DFT results

[r2SCAN meta-GGA] BeH2 (I-42d), -2.4% uniaxial strain along [100]: volume = 7.9 Å³ per atom; vs measured: unstrained BeH2 (Ibam): volume 8.09 Å³/atom (diffraction)
[DFT (PBEsol)] W2ZnO4 (Fd-3m): volume = 10.9 Å³ per atom
[PET-MAD-S 1.6 (machine-learned potential)] Sn2PbSi (P3m1), at 1.5 GPa: volume = 31.8 Å³ per atom
[DFT (PBEsol)] L10 NiPd (P4/mmm): volume = 12.6 Å³ per atom
[r2SCAN meta-GGA] MnPd2Pb (Fm-3m): volume = 17.3 Å³ per atom
[r2SCAN+SOC] SrCo2B2N (I4/mmm), at 5 GPa: volume = 10.7 Å³ per atom
[OFR2] ordered Mg0.5Hg0.25Zn0.25S (P3m1), at 2 GPa: volume = 21.6 Å³ per atom
[MACE-MPA-0 (machine-learned potential)] MgZn2In2Se6 (P1), +1% biaxial strain in the (100) plane: volume = 27.8 Å³ per atom
[SCAN+rVV10] AgHg2InSe4 (I-42m), -1% biaxial strain in the (001) plane: volume = 28.0 Å³ per atom
[DFT (PBEsol)] SrAlO3 (Pm-3m): volume = 10.9 Å³ per atom
[MS-B86bl] Sc3As2S (Immm), at 15 GPa: volume = 17.5 Å³ per atom
[rVV10] Mg3BN3 (P63/mmc): volume = 12.7 Å³ per atom; vs measured: volume 12.46 Å³/atom (diffraction)
[r2SCAN meta-GGA] MgZnO2 (P3m1): volume = 11.8 Å³ per atom
[DFT-LDA] ordered LaYP0.5Sb0.5Bi (P2/m), +2.4% biaxial strain in the (100) plane: volume = 30.1 Å³ per atom
[r2SCAN meta-GGA] V6CuAu (Pm-3): volume = 13.5 Å³ per atom
[r2SCAN+rVV10] FePt2Ni2 (C2/m): volume = 12.9 Å³ per atom